Simulation summary

[LAK] ordered Sr₀.₅Ca₁.₅Si₀.₅Ge₀.₅ [Pm]: calculated E_gap = 0.75 eV
[hybrid DFT (HSE06)] scandium hafnium phosphide (Sc₂HfP₂) [P4/mbm]: calculated E_gap = 0.00 eV
[HSE06+D3(BJ)] In₃SeF₇ [P3m1]: calculated E_gap = 3.74 eV
[HSE12] vanadium manganese bromide (V₂MnBr₆) [C2/m], 2D form, 2L (remark: not the ground state): calculated E_gap = 4.28 eV
[HISS] HfNb₂Ga₂ intermetallic [P4/mbm]: calculated E_gap = 0.00 eV
[HSEsol] Sr₃SeTe₂ (001) surface [Immm], 13.8 Å thick film: calculated E_gap = 2.15 eV
[hybrid DFT (HSE06)] ordered Cd₀.₂₅Zn₀.₇₅S₀.₇₅Te₀.₂₅ (010) surface [Cm], 5.9 Å thick film: calculated E_gap = 3.05 eV
[hybrid DFT (HSE06)] niobium nickel arsenide (NbNiAs) [Pnma], (100) surface, 6.2 Å thick film: calculated E_gap = 0.00 eV
[hybrid DFT (HSE06)] gallium aluminum oxide (Ga₂Al₃O₈) [C2/m], (100) surface, 4.5 Å thick film: calculated E_gap = 0.00 eV
[hybrid DFT (HSE06)] BaSiTe₃ (100) surface [P-1], 5.6 Å thick film: calculated E_gap = 2.05 eV
[HSE12s] V₄Ru₄Ir₅ intermetallic [I4/m], (101) surface, 10.5 Å thick film: calculated E_gap = 0.00 eV
[HSE06@PBE] antimonselite (antimony(III) selenide): calculated E_gap = 1.26 eV; vs expt.: band gap = 1.2 eV (orthorhombic, 0 K, approximate)
[DFT (LDA)] ordered Sn₀.₅Ge₀.₂₅Si₀.₂₅ [C2/m]: calculated E_gap = 0.00 eV
[mBEEF] InTeS (110) surface [Cmcm], 11.3 Å thick film: calculated E_gap = 0.00 eV
[DFT (r2SCAN)] calcium tin sulfide (CaSnS₂) [P4/nmm], (001) surface, 11.4 Å thick film: calculated E_gap = 1.20 eV
[hybrid DFT (HSE06)] Na3Ba3SbBi2 [P-62m]: calculated E_gap = 1.14 eV
[DFT (LDA)] VMo intermetallic [P4/nmm], (001) surface, 12.2 Å thick film: calculated E_gap = 0.00 eV
[HISS] TiSn₂S₂Se₄ [C2/m], 2D form, 1-layer slab: calculated E_gap = 1.01 eV
[mBJ] cadmium magnesium zinc telluride (CdMg₃Zn₂Te₆) [Cm]: calculated E_gap = 2.58 eV
[HISS] yttrium silver selenide (Y₂AgSe) [Cmcm], (001) surface, 4.1 Å thick film: calculated E_gap = 0.00 eV
[hybrid DFT (HSE06)] Ta₂NbSe₁₂I [P-42₁c] (remark: doubtful: the cells may differ in a second way, such as a distortion that only some of them made, so their differences needn't come from the stated change): calculated E_gap = 0.83 eV
[DFT (r2SCAN)] Fe₄PtNi intermetallic [Pmmm] (remark: doubtful: it relaxed to a cell whose proportions differ from the given one's by over 8%): calculated E_gap = 0.00 eV
[HISS] WCr intermetallic, (001)-oriented slab, ca. 12 Å thick: calculated E_gap = 0.00 eV
[hybrid DFT (HSE06)] Mn₃Rh₂Pt intermetallic [P-3m1]: calculated E_gap = 0.00 eV
[BLYP] RhAuIn₄ intermetallic [P4/mmm], (101) surface, 3.7 Å thick film: calculated E_gap = 0.00 eV
[optB88-vdW] ordered Sn₀.₂₅Ge₀.₇₅ [Cmcm]: calculated E_gap = 0.00 eV
[HISS] Ti6N2O [P-31m], (10-10) surface, 13.4 Å film: calculated E_gap = 0.00 eV
[hybrid DFT (HSE06)] rubidium rhodium fluoride (Rb₃RhF₆) [P-3m1]: calculated E_gap = 4.72 eV
[MS1] MoSSe [R3m], 2D form, 4L: calculated E_gap = 1.03 eV; vs expt.: MoSSe (P3m1): optical gap = 1.78 eV (film, 1 layer, 0 K, photoluminescence of the neutral exciton)
[hybrid DFT (HSE06)] Ta₂Nb intermetallic [P-3m1]: calculated E_gap = 0.00 eV
[hybrid DFT (HSE06)] Mo₂RuNi intermetallic [I4/mmm], (100) surface, 3.8 Å thick film: calculated E_gap = 0.00 eV
[HSEsol] Zr₄NbZn₅ intermetallic [P4/mmm], (110) surface, 4.8 Å thick film: calculated E_gap = 0.00 eV